We ran LAK on C4GeSi7 in P3m1 (remark: doubtful: it includes the strain energy of another functional's geometry) and found that its formation enthalpy is 0.72 eV per atom. We ran PBEsol+DMFT on RbFeCl3 in Pm-3m and found that its largest persistent d-electron local moment in the paramagnet is 3.854 μB and its largest instantaneous d-shell magnetic moment is 3.873 μB. In experiments on MoIr (Pmma), the volume is 14.64 Å³/atom (diffraction). We ran PET-OMAD-S (machine-learned potential) on B19 MoIr in Pmma and found that its mean atomic volume is 14.5 Å³/atom. When Zr6SiSb2 in P-62m is calculated with DFT-LDA (remark: doubtful: it includes the strain energy of another functional's geometry), the formation enthalpy is -0.77 eV per atom.